Calculated properties

* monoclinic MoCr6Sr4O16 [C2, no. 5]: PBE+U enthalpy of formation -2.38 eV per atom
* rhombohedral Ga2In5P4As3 [R3m, no. 160]: DFT-PBE enthalpy of formation -0.23 eV per atom
* Au3Al2GaS6 [Cm]: revPBE enthalpy of formation -0.40 eV per atom
* hexagonal PbMgNa2 [P63/mmc, no. 194]: DFT-PBEsol enthalpy of formation -0.15 eV per atom
* trigonal TaSi5C6 [P3m1, no. 156]: DFT (LDA) (remark: doubtful: it includes the strain energy of another functional's geometry) enthalpy of formation -0.12 eV per atom
* cubic Al4Sb3P [P-43m, no. 215]: DFT-PBEsol enthalpy of formation -0.19 eV per atom
* orthorhombic lanthanum tantalate: DFT-PBE enthalpy of formation -3.26 eV per atom
* monoclinic GaAlSc4N6 [C2/m, no. 12]: DFT-r2SCAN enthalpy of formation -1.68 eV per atom
* Gd2RuAl [P63cm]: PBE+U enthalpy of formation -0.36 eV per atom
* GeSb2S4, nanosheet: rev-vdW-DF2 enthalpy of formation -0.29 eV per atom
* PdSn4 [Ccce]: DFT-PBE enthalpy of formation -0.23 eV per atom; vs experiment: formation enthalpy = -135 kJ/mol
* rhombohedral K5Cl4Br [R-3m, no. 166]: r2SCAN+D4 (remark: doubtful: it includes the strain energy of another functional's geometry) enthalpy of formation -2.22 eV per atom
* trigonal GaBSb2 [P3m1, no. 156]: revPBE enthalpy of formation 0.28 eV per atom
* trigonal ZnHgS2 [P3m1, no. 156], P3m1 order with 38% unlike pairs: PET-OMat-S (machine-learned potential) enthalpy of formation -0.43 eV per atom
* hexagonal FeMoGe [P-62m, no. 189]: DFT-PBEsol (remark: not the ground state) enthalpy of formation -0.11 eV per atom
* sphalerite-type cadmium telluride: r2SCAN+D3(BJ) enthalpy of formation -0.52 eV per atom; vs experiment: formation enthalpy = -22.1 kcal/mol (zincblende)
* hexagonal GaInTe2 [P-6m2, no. 187]: PET-OMAD-S+D3(BJ) (machine-learned potential) enthalpy of formation -0.22 eV per atom
* cubic ScInTl2F6 [Fm-3m, no. 225]: DFT-PBEsol enthalpy of formation -2.56 eV per atom
* hexagonal NbTa4C5 [P-6m2, no. 187]: DFT-PBEsol enthalpy of formation -0.25 eV per atom
* LiBe2Ge2 [P4/nmm]: WC (remark: doubtful: it includes the strain energy of another functional's geometry) enthalpy of formation 0.00 eV per atom
* hexagonal AlScBi2O6 [P-6m2, no. 187]: DFT-PBEsol enthalpy of formation -2.19 eV per atom
* HfW3Se8 [P1]: DFT-PBEsol enthalpy of formation -0.30 eV per atom
* tetragonal Hf2CO2 [I4/mmm, no. 139]: PBE+D3(BJ) enthalpy of formation -1.26 eV per atom
* hexagonal GaIn3N4 [P63mc, no. 186]: vdW-DF-cx (remark: doubtful: it includes the strain energy of another functional's geometry) enthalpy of formation -0.26 eV per atom